DFT results

crystal  symmetry  functional  result  lab value
jacobsite (manganese ferrite)  -  HSE06, on the structure from r²SCAN+U, of the electrons alone, at long wavelengths  index of refraction calculated with HSE06 2.308; optical birefringence from the HSE06 hybrid functional 0.000  refractive index = 2.3 (jacobsite, at 589 nm)
D019 yttrium trialuminide  -  r²SCAN  magnetic moment per atom 0.00 μB/atom  -
huanzalaite (magnesium tungstate)  -  HSE06, on the structure from r²SCAN, of the electrons alone, at long wavelengths  optical birefringence from the HSE06 hybrid functional 0.187; index of refraction calculated with HSE06 1.981  refractive index = 2.0478 (at 633 nm, middle principal value, prism coupler)
CaGe$_{3}$La  Fmmm, #69  r²SCAN  width of the energy window where the principal components of Re ε differ in sign 0.00 eV; CIELAB chroma 2; CIELAB L* 71.7; a* value -1; CIE b* -2; minimum ħω_p over polarizations 0.70 eV  -